First-principles data

delta2-MoN, at a pressure of 7.5 GPa / PET-OMat-S (machine-learned potential) / cell volume per atom: 9.8 Å³/atom; vs observed: MoN (P63mc) at ambient pressure: volume 10.01 Å³/atom (diffraction)
Al2CuRh in P4/mmm / PET-OMat-S (machine-learned potential) / cell volume per atom: 13.4 Å³/atom
Ge2Ni3PtSi2 in Pm / PBE / cell volume per atom: 13.9 Å³/atom
AlInSb2 in I-42d, (001) in-plane biaxial strain of +1% / PBE+D4 / cell volume per atom: 32.3 Å³/atom
CSi5 in P3m1 / GFN1-xTB (tight binding) / cell volume per atom: 18.3 Å³/atom
HfO4Zr in R-3m, at a pressure of 6 GPa / AM05 / cell volume per atom: 10.5 Å³/atom
BeO2Zn in I-42d / PBE / cell volume per atom: 9.3 Å³/atom
AlTh in Cmcm / r²SCAN / cell volume per atom: 26.9 Å³/atom
Sn2Ge2SeTe3 in Cm, +1.5% uniaxial strain along [001] / PBE / cell volume per atom: 29.9 Å³/atom
Mn3O7Sn in P21/m / PBE+U / cell volume per atom: 11.4 Å³/atom
MoSeTe in P-6m2 / PBE+D3(BJ) / cell volume per atom: 21.8 Å³/atom
BiClO2Sr in Cmcm / PET-OMat-S+D3(BJ) (machine-learned potential) / cell volume per atom: 20.0 Å³/atom
R8 Si in R-3 / RPBE / cell volume per atom: 18.7 Å³/atom; vs observed: Si (Fd-3m): volume 20.02 Å³/atom (diffraction)
AlFe3O6 in R3 / PBEsol / cell volume per atom: 9.4 Å³/atom
LuDyFe4 in F-43m / MACE-MPA-0 (machine-learned potential) / cell volume per atom: 15.8 Å³/atom
SrSnZr2O6 in Pmm2 / PBEsol / cell volume per atom: 14.2 Å³/atom